Computed values

Calculations on rutile HfO2 [P4_2/mnm] with r²SCAN yield a volume per atom of 12.6 Å³/atom. In the lab, HfO2 (P21/c) shows a volume of 11.53 Å³/atom (diffraction).
With r²SCAN, we obtain for Lu3Y2Ge3 [Amm2] a net magnetization of 0.00 μB per atom.
Calculations on CaSc2O4 [Fd-3m] with r²SCAN yield an εs of 16.3.
With r²SCAN, we obtain for NaLi2Sb [Imm2] a crystallographic density Dx of 3.26 g/cm^3, a ΔE vs. competing phases of 35 meV/atom and a cohesive energy (E_coh) of 2.36 eV/atom.
Calculations on Na2ScIO6 [R-3] with r²SCAN yield an εs of 19.9.
With r2SCAN+rVV10, we obtain for Cs2BIBr6 [C2/c] a volume per atom of 35.0 Å³/atom.
With r²SCAN, we obtain for NbO(PO4) [P4/n] a −ΔE_rxn with H2O(s) of 0.00 eV per molecule.
Calculations on Na2CuAs [Cmcm] with DD-r2SCANH with spin-orbit coupling yield a calculated VBM–CBM gap of 1.37 eV.
Calculations on YZnSn [P6_3/mmc] with r²SCAN yield a crystallographic density Dx of 6.53 g/cm^3, a ΔE vs. competing phases of -63 meV/atom, a cohesive energy (E_coh) of 3.64 eV/atom and a N(EF) of 0.15 per eV per atom.
Calculations on TiO(SO4) [P2_1/c] (window: 120 400) with r2SCAN+rVV10 yield a Raman shift of the strongest line from 120 to 400 cm⁻¹ of 290 1/cm, a scattering efficiency S of the strongest band at Raman shifts from 120 to 400 cm⁻¹ of 642.7 10⁻⁹ per cm and steradian, a Raman efficiency summed over all non-longitudinal modes between 120 and 400 cm⁻¹ of 1513.9 10⁻⁹ per cm and steradian, a peak area of the strongest Raman mode in the 120–400 cm⁻¹ region normalized to the area of the entire spectrum of 11 % and a maximum zone-center phonon frequency without the nonanalytic correction of 1219 1/cm.
With r2SCAN+rVV10, we obtain for Na2SrSbH [I4/mcm] a largest principal effective mass of holes of 2.40 m0, a splitting between the top two valence bands at the VBM of 0.00 eV, a smallest vertical gap to the next band up among states near the conduction band edge of 0.00 eV, a minimum splitting between the top two valence bands near the VBM of 0.00 eV, an energy separation between the CBM and the opposite-spin conduction band edge of 0.00 eV and an abs(Ev↑ − Ev↓) of 0.00 eV.
With r²SCAN, we obtain for LiAl2B4 [Immm] a minimum over directions of the r2SCAN phonon-limited resistivity ρ at room temperature of 2.77 μΩ-cm, a ratio of the largest to the smallest principal resistivity calculated with r2SCAN of 4.63, a r2SCAN electron-phonon resistivity at 77 K in the Ziman approximation of 0.09 μΩ-cm, a r2SCAN relative temperature coefficient of the electron-phonon resistivity, d(ln ρ)/dT, at room temperature of 0.603 % per K, a r2SCAN Drude scattering time τ at room temperature of 30.3 fs and a plasma energy ħω_p (r2SCAN) of 6.49 eV.
Calculations on BiNbO2Cl4 [Pm] with r2SCAN+rVV10 yield a smallest principal value of the conduction-band effective mass tensor of 0.55 m0, an electron density-of-states effective mass of 1.49 m0, an energy separation to the next conduction band at the CBM of 1.46 eV, a smallest vertical gap to the next band up among states near the conduction band edge of 1.41 eV, a hole effective mass in the lightest direction of 1.01 m0 and a valence-band DOS effective mass of 2.78 m0.
With r²SCAN, we obtain for Ba2RhPaO6 [Fm-3m] a bulk modulus K of 156 GPa.
Calculations on LiCdBO3 [P-6] with G0W0 with spin-orbit coupling yield a calculated VBM–CBM gap of 4.75 eV.
Calculations on LuCI [P21/c] with r2SCAN+rVV10 yield a hyperbolic window width ΔE of 0.80 eV, a C* (CIE L*C*h) of 13, a lightness L* of 54, a CIE a* of 7, a b* (yellowness/blueness) of 11 and a solar-weighted absorptance of a planar surface of 65 %.